Calculations on interstitial copper (Cu_i) in Pt3NiSi4 (P2_1/m, no. 11) with r2SCAN (remark: with one Ni atom pushed out of its site) yield a relaxation volume Ω_rel of an interstitial copper atom of 13.8 Å^3.
Calculations on AlGa2InO6 (C2/c, no. 15) with HSE06 yield a computed minimum direct band gap of 3.92 eV, a mass per unit volume of 5.69 g/cm³ and a decomposition energy ΔEd (compound minus competing phases) of 39 meV atom⁻¹.
Calculations on L21 SnMnPd2 with r2SCAN yield an energy cost of the most favourable interchange of two atoms of different species of 1.02 eV.
With RPBE, we obtain for a (0001)-oriented CuBa surface (P6_3/mmc, no. 194) a N adsorption energy (RPBE) of -0.04 eV.
With r2SCAN, we obtain for ThLa2B6C3 (R-3m, no. 166) a mass per unit volume of 6.66 g/cm³, a decomposition energy ΔEd (compound minus competing phases) of 33 meV atom⁻¹, an atomization energy per atom of 6.68 eV atom⁻¹ and a DOS(EF) of 0.24 per eV per atom.
With an optimally tuned hybrid (PBE-based), we obtain for Ga2SeS2 (I41md) a tuned fraction of short-range exact exchange of 35.4 % and a spread of the WF selected for tuning of 2.26 Å².
With r2SCAN, we obtain for a (251)-oriented V2Nb4Si5 surface (Ibam, no. 72) an E_vac − EF of 4.2 eV.
In the lab, NaGeSbO5 (C2/c) shows a volume of 12.21 Å³/atom (diffraction). With r²SCAN+rVV10, we obtain for NaGeSbO5 (C2/c, no. 15) a mean atomic volume of 12 Å^3/atom.
With r2SCAN, we obtain for a (0001)-oriented Sc3RbTe4 surface (P6_3/mmc, no. 194) a surface energy γ of 0.4 J m⁻².
Calculations on a (001)-oriented Cu9SrSi4 surface (I4/mcm, no. 140) with r2SCAN (remark: on (001), C next to Cu and Sr, O to Cu and Si) yield a r²SCAN barrier height Eb for dissociative chemisorption of gaseous CO2 of 0.063 eV.
Calculations on GaGd3O6 (Cmc2_1, no. 36) with r²SCAN (on a learned potential's structures, which DFT didn't relax again where its forces were small, with any size correction from that potential's own relaxations) yield a copper interstitial migration energy along the most favorable pathway of 0.564 eV.
Calculations on CdSiN2 (Pna2_1, no. 33) with r²SCANh yield a formation energy of -0.7 eV atom⁻¹.
Calculations on Nb3S2 (I4/mmm) with LDA yield a bulk modulus B0 of 117 GPa.
Calculations on Lu2MgS4 (Fd-3m) with r²SCAN+rVV10 yield a mass per unit volume of 5.14 g/cm³, a decomposition energy ΔEd (compound minus competing phases) of -6 meV atom⁻¹ and an atomization energy per atom of 5.49 eV atom⁻¹.
With r2SCAN, we obtain for Ga6Fe6Sc (Immm, no. 71) a particle elongation (Gibbs–Wulff construction) of 1.017, a particle flatness (Wulff model) of 1, a relative area of the most exposed facet family in the Wulff construction of 22 %, a Wulff-shape surface energy Σγ_hkl A_hkl/ΣA_hkl of 1.79 J m⁻², an energy of formation for a particle 5 nanometres in size of -0.080 eV atom⁻¹ and an equilibrium morphology sphericity of 0.95.
Calculations on PdMnGe (P-62m, no. 189) with r2SCAN yield a bulk modulus B0 of 119 GPa.
Calculations on Lu4AsS3 (I4/mmm, no. 139) with r²SCAN+rVV10 yield a particle elongation (Gibbs–Wulff construction) of 1, a particle flatness (Wulff model) of 1.01, a Wulff-shape surface energy Σγ_hkl A_hkl/ΣA_hkl of 0.899 J m⁻², an energy of formation for a particle 5 nanometres in size of -1.872 eV atom⁻¹ and an equilibrium morphology sphericity of 0.81.
With r2SCAN, we obtain for Ta2CoSi2 (C2/m) an average energy of a set of vacancies of 1.61 eV.
Calculations on Rh23FeNb8 (P4/mmm, no. 123) with PBEsol yield a maximum atomic magnetic moment μ_max of 2.03 μ_B, a magnetisation μ0M of 0.00 T, an abs(P(EF)) of 0.00 % and a lowest energy among non-FM spin configurations, referenced to FM of -9 meV per magnetic atom.
Calculations on a (10-12)-oriented Sc5Si3 surface (P6_3/mcm, no. 193) with r2SCAN yield a surface energy γ of 1.4 J m⁻².
With r2SCAN, we obtain for MgNb2O6 (P42/mnm) an electron self-trapping energy of 0.31 eV, an electron polaron level below the CBM of 1.40 eV and an electron self-trapping energy at a metal or metalloid site of 0.31 eV.
With r2SCAN, we obtain for a neutral C vacancy in Ta3NbC4 (Cmmm) (C-rich) a defect formation enthalpy ΔHf of 0.4 eV.
Calculations on a (150)-oriented ZnHf2N surface (Cmcm, no. 63) with RPBE yield a RPBE molecular adsorption energy of N2 of -1.27 eV.
With r2SCAN, we obtain for a (001)-oriented Tl3RbO5 surface (Pnma, no. 62) a H2O adsorption energy at a metal or metalloid cation site of -0.77 eV.
Calculations on Co3Ga (P63/mmc) with r2SCAN yield a mass per unit volume of 8.99 g/cm³, a decomposition energy ΔEd (compound minus competing phases) of 82 meV atom⁻¹, an atomization energy per atom of 4.27 eV atom⁻¹ and a DOS(EF) of 1.18 per eV per atom.
With r²SCAN+U, we obtain for a (010)-oriented V2ZnBa2O8 surface (P2_1/c, no. 14) a surface energy γ of 0.7 J m⁻².
With DD-r²SCANH with spin-orbit coupling, we obtain for Nb4Ba5O15 (P-3m1, no. 164) an offset of the lowest direct gap above the band gap computed with DD-r²SCANH of 0.02 eV.
With r2SCAN, we obtain for the (0001) surface of CaAl2As2O7 (R32) (remark: may be polar) a surface energy γ of 2.1 J m⁻².
Calculations on Ni2YSi (Pnma, no. 62) with PBEsol yield a bulk modulus B0 of 142 GPa.
Calculations on TiBa4Sb4 (P-43n, no. 218) with r²SCAN+rVV10 yield a formation energy of -1.2 eV atom⁻¹.
Calculations on SrTe2 (I4/mcm, no. 140) with r²SCAN+rVV10 yield an energy cost of the most favourable interchange of two atoms of different species of 3.63 eV.
Calculations on V5Si4 (P4_12_12, no. 92) with r2SCAN yield a formation energy of -0.5 eV atom⁻¹.